Calculated properties

PET-OMAD-S (machine-learned potential) gives AlClLiP (R3m) a formation energy of -0.26 eV per atom.
PBE predicts that FeLaS$_{3}$ (R3m) has a formation energy of -1.05 eV per atom.
PBEsol gives Ga3AlP2As2 (P-4m2) a formation energy of -0.39 eV per atom.
PBEsol+D3(BJ) predicts that Al$_{4}$AsGa$_{4}$N$_{7}$ (Pm) (remark: doubtful: it includes the strain energy of another functional's geometry) has a formation energy of -0.80 eV per atom.
SevenNet-l3i5 (machine-learned potential) predicts that Au5CuSn6 (P-3m1) has a formation energy of -0.17 eV per atom.
LDA gives GaSb3Se4Te2 (R3m) (remark: doubtful: it includes the strain energy of another functional's geometry) a formation energy of -0.26 eV per atom.
r2SCAN predicts that BN$_{2}$Ni (P$\bar{6}$m2) (remark: doubtful: it includes the strain energy of another functional's geometry) has a formation energy of 0.29 eV per atom.
LDA gives ordered Hf$_{0.25}$Zr$_{0.75}$Si (Pm) a formation energy of -0.99 eV per atom.
SevenNet-l3i5 (machine-learned potential) gives Al$_{2}$In$_{2}$PSb$_{3}$ (Pmm2) a formation energy of -0.19 eV per atom.
PBEsol gives ordered Mg$_{0.5}$Zn$_{0.5}$O (P3m1) a formation energy of -2.10 eV per atom.
LDA predicts that spinel CdS$_{4}$Sc$_{2}$ has a formation energy of -1.75 eV per atom.
r2SCAN predicts that Br$_{2}$K$_{2}$Na$_{2}$O (I4/mmm) (remark: doubtful: it includes the strain energy of another functional's geometry) has a formation energy of -1.63 eV per atom.
SCAN gives Pt2HgSe3 (P-3m1) (remark: doubtful: it includes the strain energy of another functional's geometry) a formation energy of -0.44 eV per atom.
Experimentally, AgInTe2 (I-42d) has a formation enthalpy of -115.1 kJ/mol (powder, 298 K, solid-state EMF at 420-489 K). PBEsol predicts that silver indium ditelluride (R3m) has a formation energy of -0.17 eV per atom.
PBEsol+D3(BJ) gives AgAlBr$_{2}$Cl$_{2}$ (Cm) (remark: doubtful: it includes the strain energy of another functional's geometry) a formation energy of -1.11 eV per atom.
PBE predicts that C$_{3}$Ta$_{2}$Zr (P2/m) (remark: doubtful: it includes the strain energy of another functional's geometry) has a formation energy of -0.79 eV per atom.